Calculations on TiSiC2 in R3m (-0.5% uniaxial strain along [0001]) with sX-LDA yield a calculated band gap of 1.81 eV.

Experimentally, SrTiN2 (P4/nmm) has a band gap of 1.63 eV (polycrystal, optical absorption edge). Calculations on SrTiN2 in P4/nmm with hybrid DFT (HSE06) yield a calculated band gap of 1.95 eV.

Calculations on Ge4AsP3 in I4mm (at 3 GPa) with HSEsol yield a calculated band gap of 0.00 eV.

In experiments on unstrained AgInTe2 (chalcopyrite, I-42d), the band gap is 0.95 eV (thermal gap at 0 K). With GAM, we obtain for AgInTe2 in I-42m, tetragonal ((110) biaxial strain, ε = +1%) a calculated band gap of 0.77 eV.

Calculations on V4SiSe8 in F-43m with hybrid DFT (HSE06) yield a calculated band gap of 0.00 eV.

With HSEsol, we obtain for Sc2TiGa in P4/mmm (on the lattice of Sc2HfGa) a calculated band gap of 0.00 eV.

With PBEsol+D3, we obtain for BeTe4Zn3 in I-42m, tetragonal (+2% (001) biaxial strain, out-of-plane dimension fixed) a calculated band gap of 1.45 eV.

Calculations on AlB2GaN4 in Amm2, orthorhombic with DD-r2SCANH yield a calculated band gap of 5.11 eV.

Calculations on Mg3NiO4 in Pm-3m (+3% uniaxial strain along [110]) with hybrid DFT (HSE06) yield a calculated band gap of 4.99 eV.

With OFR2, we obtain for As3Ga3InN in Pm, monoclinic a calculated band gap of 0.00 eV.

With hybrid DFT (HSE06), we obtain for F3SSe2Y3 in R32, rhombohedral a calculated band gap of 2.48 eV.

With DFT (r2SCAN), we obtain for BeCdSSe in Pmn2_1, orthorhombic ((001) biaxial strain, ε = +2.4%) a calculated band gap of 2.42 eV.

With hybrid DFT (HSE06), we obtain for O3SrZr in R-3c, rhombohedral a calculated band gap of 5.27 eV.

Calculations on TaW2B6 in R-3m (-1.5% uniaxial strain along [11-20]) with DFT (LDA) yield a calculated band gap of 0.00 eV.

Experimentally, CdS (F-43m) has a band gap of 2.5 eV (cubic, 298 K). Calculations on zinc blende CdS in F-43m, cubic with r2SCAN+D4 yield a calculated band gap of 1.57 eV.

Calculations on S6TiZr in Pm, monoclinic (applied [010]–[001] shear of +3.6%) with HSE06+D3(BJ) yield a calculated band gap of 1.42 eV.

Calculations on Al3AsP2 in P6_3mc, hexagonal (using the Ga3P2As cell parameters) with RS-DDH yield a calculated band gap of 2.43 eV.

With hybrid DFT (HSE06), we obtain for AlO4W in Cmmm, orthorhombic ((010) biaxial strain, ε = +3.6%) a calculated band gap of 0.00 eV.

With DFT (PBEsol), we obtain for NbO5V in P4/nmm, tetragonal (under 3 GPa) a calculated band gap of 1.71 eV.

Calculations on Ag2CuRh in P4mm, tetragonal with optB88-vdW yield a calculated band gap of 0.00 eV.

Calculations on MgYCu4 in F-43m with DFT (LDA) yield a calculated band gap of 0.00 eV.

Calculations on Ba3CaO4 in Cmmm, orthorhombic with DFT (r2SCAN) yield a calculated band gap of 2.20 eV.

With GW (G₀W₀@r2SCAN), we obtain for HfI6V in C2/m, monoclinic ((0001) biaxial strain, ε = +0.75%) a calculated band gap of 2.03 eV.

With DFT (r2SCAN), we obtain for Mo2NbTi in Pm, monoclinic a calculated band gap of 0.00 eV.

With HISS, we obtain for BaO6Pb2Sr in Imm2, orthorhombic a calculated band gap of 1.33 eV.

Calculations on CdHg2S3TeZn in Amm2, orthorhombic with DFT (r2SCAN) yield a calculated band gap of 0.39 eV.

Calculations on Ag4OS5 in C2, monoclinic with AM05 yield a calculated band gap of 0.00 eV.

With TPSSh, we obtain for AlGa2N4Sc in P2/m, monoclinic (using the ScIn2AlN4 cell parameters) a calculated band gap of 1.53 eV.

With hybrid DFT (HSE06), we obtain for AgCdCuSe4Si in I-4, tetragonal (under uniaxial strain of +3.6% in the [110] direction) a calculated band gap of 1.23 eV.

With hybrid DFT (HSE06), we obtain for InLaMgSr in P4mm, tetragonal a calculated band gap of 0.00 eV.

Experiment gives KNa2Sb (cubic, AlCu2Mn type, Fm-3m) a band gap of 1.0 eV (p-type). Calculations on KNa2Sb in Fm-3m, cubic ((001) biaxial strain, ε = +1.6%) with DFT (LDA) yield a calculated band gap of 0.80 eV.

Measurements on Ta2O5 (phase not stated) find a band gap of 4.0 eV (n-type). With WC, we obtain for Ta2O5 in Cmmm (+1.5% shear strain between [001] and [100]) a calculated band gap of 2.19 eV.